PtRh2O5 (C2/c); r²SCAN; E_form: -0.71 eV/atom
Fe2O3 (ferric oxide) (C2/m); r2SCAN+U+rVV10; magnetization M: 0.00 μ_B/atom [lab value: Fe2O3 (γ): saturation moment per atom = 0.46 μB]
Li2Mn9O16 (P-4); r2SCAN+U; volume per atom: 10.7 Å3/atom
Sr3PbN (Pm-3m); GGA-PBE; crystallographic density Dx: 5.44 g/cc; ΔE vs. competing phases: -48 meV per atom; E_coh: 3.20 eV/atom; density of states at the Fermi level: 0.91 per eV per atom
C4H8PO4N3 (P1); r2SCAN+D4; calculated smallest direct band-gap energy Eg,dir: 3.78 eV
PdTeCl2 (P-1); HSE06; calculated smallest direct band-gap energy Eg,dir: 1.84 eV
TlTe2 (Immm); r2SCAN+rVV10; crystallographic density Dx: 7.52 g/cc; ΔE vs. competing phases: 34 meV per atom; E_coh: 2.61 eV/atom; density of states at the Fermi level: 0.23 per eV per atom
TlNiCoSe2 (I-4m2); r2SCAN+rVV10; volume per atom: 19.9 Å3/atom
Y4FeI4 (Ibam); r2SCAN+rVV10; crystallographic density Dx: 4.85 g/cc; E_coh: 4.08 eV/atom
Ca2In3 (P4/mbm); r²SCAN; volume per atom: 28.9 Å3/atom
La3CBr5 (C2/c); r2SCAN+rVV10; volume per atom: 29.9 Å3/atom
Mn2Nb(CN)8 (P422); r²SCAN; calculated smallest direct band-gap energy Eg,dir: 1.54 eV
SrCaSn (F-43m), temperature: 300, doping: 20; r²SCAN; complexity factor Nv*K* at an electron doping level of 10²⁰ cm⁻³ and T = 300 K: 2.6; n-type PF_best/PF_worst at room temperature and the optimal doping for the best axis: 1.0; complexity factor Nv*K* at a hole doping level of 10²⁰ cm⁻³ and T = 300 K: 5.2; thermoelectric power factor (PF) anisotropy ratio, best/worst axis, with hole doping optimised for the best axis (T = 300 K): 1.0
KNaAl2S4 (I-4); r2SCAN+rVV10; magnetization M: 0.00 μ_B/atom
Cs2AgAuCl6 (P4/mmm); HSEsol; volume per atom: 28.7 Å3/atom [lab value: Cs2AgAuCl6 (Fm-3m): volume = 28.53 Å³/atom (diffraction)]
SrLu2O4 (Cmcm), start: r²SCAN; G0W0 from r2SCAN; minimum over k of Ec(k) − Ev(k) in r2SCAN-based G0W0: 5.43 eV; minimum direct gap minus fundamental gap from G0W0 on top of r2SCAN: 0.14 eV
Sr3N2(CN2)2 (P-1); r²SCAN; calculated smallest direct band-gap energy Eg,dir: 1.37 eV
Cu3VO4 (copper(I) vanadate) (I-42m); HSE06; calculated VBM–CBM gap: 1.81 eV [lab value: optical gap = 1.17 eV (roughly, at an unstated temperature, by diffuse reflectance, on a powder)]
Ca3La3AlBi2 (P-62m); r²SCAN; maximum on-site magnetic moment: 0.31 μ_B; magnetic polarization J: 0.14 T; absolute spin polarisation at the Fermi level: 57 %; magnetic energy difference ΔE = E_other − EFM (lowest-energy other order): 40 meV per magnetic atom
Pb2TiO6 (P4_2/mnm); HSE06; calculated VBM–CBM gap: 2.31 eV
CaFe2O2Se2 (P2_1/c), transition: Néel; r2SCAN linear response; Curie-Weiss temperature from linear response: -1567 K; width of the magnon spectrum calculated by linear response: 186 meV; linear-response magnon speed: 61.4 km/s
Li2TlN (Fm-3m); r²SCAN; volume per atom: 13.6 Å3/atom
BiOI (bismuth oxyiodide) (I4/mmm); HSE06; calculated smallest direct band-gap energy Eg,dir: 2.76 eV [lab value: BiOI (P4/nmm): smallest direct gap = 1.94 eV (298 K, optical absorption)]
Rb2La2ZnS5 (P3m1); r2SCAN+rVV10; E_form: -1.88 eV/atom